DFT results

NaAu3ZrTe4 [P-42m], -3.6% biaxial strain in the (100) plane
functional: LDA
calculated energy band gap: 0.67 eV

C2N2O6S2 [No. 15], at 3 GPa
functional: HSE06+D3(BJ)
calculated smallest direct gap: 5.333 eV

ordered Hg0.75Mg0.25S [No. 38]
functional: SOGGA11
hole effective mass (harmonic mean over directions): 0.344 m_0
Hill shear modulus: 19.28 GPa
isotropic Young's modulus in the Voigt–Reuss–Hill (VRH) scheme: 50.03 GPa
VRH Poisson's ratio: 0.298
vL (polycrystal): 3.432 km s⁻¹

germanium monoselenide [No. 216], at 2 GPa
functional: rev-vdW-DF2
volume per atom: 29.8 Å³ per atom
experiment: GeSe (Pnma) at ambient pressure: volume = 22.91 Å³/atom (diffraction)

Sn4Ta4TeSe3 [No. 107], under biaxial strain of +1% in the (001) plane
functional: AM05
density of states within about 0.4 eV of the Fermi energy: 0.425 states/eV per atom

Cs2AuH5 [No. 107], under biaxial strain of -2% in the (001) plane
functional: MS2
hole effective mass (harmonic mean over directions): 1.442 m_0
E_strain: 1.305 meV atom⁻¹
average in-plane stress (tensile positive): -0.360 GPa

Sc2Al2GaN5 [No. 166]
functional: PBEsol
Debye temperature (elastic): 842.9 K

Pu4LuCo3 [I4/mcm]
functional: AM05
remark: doubtful
density of states within about 0.4 eV of the Fermi energy: 2.762 states/eV per atom
spin polarization near the Fermi level: 69.33 %
maximum local spin moment: 4.983 μ_B

VTe3 [No. 63], at 2 GPa
functional: r²SCAN+D3(BJ)
unit-cell parameter a: 3.498 Å
length of lattice vector b: 12.86 Å
c lattice constant: 8.388 Å
crystal density: 7.636 g/cm³
⟨dNN⟩: 2.716 Å
minimum distance from V to its nearest neighbors: 2.669 Å

Nb2Si [I4/mcm]
functional: r2SCAN
density of states within about 0.2 eV of the Fermi energy: 0.637 states/eV per atom

cobalt sesquiselenide [No. 148]
functional: r2SCAN
magnetic moment: 0.24 μB/atom

Mn2Co4AlGe [P4/mmm]
functional: PET-OMat-S (machine-learned potential)
Hill shear modulus: 104.5 GPa
isotropic Young's modulus in the Voigt–Reuss–Hill (VRH) scheme: 270.2 GPa
elastic constant C11: 382.0 GPa
elastic constant C12: 99.34 GPa
elastic constant C13: 173.0 GPa
elastic constant C33: 304.0 GPa

HfVRuNi [No. 99]
functional: PBEsol
density of states within about 0.2 eV of the Fermi energy: 1.093 states/eV per atom
Fermi-surface average of vF: 2.241 10⁵ m/s

Ir3Te4 [R-3m], -1.6% biaxial strain in the (11-20) plane
functional: PET-OMat-S (machine-learned potential)
E_strain: 3.248 meV atom⁻¹
average in-plane stress (tensile positive): -1.497 GPa

Bi2Te3-type diindium tritelluride
functional: LDA
remark: doubtful: it includes the strain energy of another functional's geometry
structural energy difference relative to the F-43m form: -38.21 meV atom⁻¹

Sr2Au4AgSn3 [No. 115]
functional: PBEsol
density of states within about 0.2 eV of the Fermi energy: 0.365 states/eV per atom

Ni5SnS2 [No. 139], in the Ni5GeS2 lattice
functional: PBEsol+DMFT
largest paramagnetic-state d-shell local moment at long times: 0.091 μ_B
max. instantaneous d moment: 1.024 μ_B
mass enhancement m*/m: 1.361

BiAsTe3 [R3m]
functional: HSE06+D3
calculated energy band gap: 0.66 eV

In2CS [I-42d], +4.5% uniaxial strain along [110]
functional: r2SCAN
electron effective mass m*: 0.08 m_0

ordered Ga0.8Al0.2As [No. 82]
functional: LDA
volume per atom: 22.2 Å³ per atom

Co3AgCu3 [Imm2]
functional: LDA
remark: doubtful: it includes the strain energy of another functional's geometry
heat of formation: 0.21 eV/atom

Ag2AlGaSe4 [No. 82]
functional: PET-MAD-S 1.6+D3(BJ) (machine-learned potential)
Hill shear modulus: 17.02 GPa
isotropic Young's modulus in the Voigt–Reuss–Hill (VRH) scheme: 46.40 GPa
elastic constant C11: 75.05 GPa
elastic constant C12: 50.77 GPa
elastic constant C13: 48.78 GPa
elastic constant C33: 63.88 GPa

BaSr2FeO5 [Immm], spins ferromagnetic
functional: PBEsol
unit-cell parameter a: 3.806 Å
length of lattice vector b: 5.841 Å
c lattice constant: 11.49 Å
crystal density: 5.829 g/cm³
⟨dNN⟩: 2.141 Å

CsInSe2 [No. 15]
functional: SevenNet-l3i5+D3(BJ) (machine-learned potential)
volume per atom: 36.8 Å³ per atom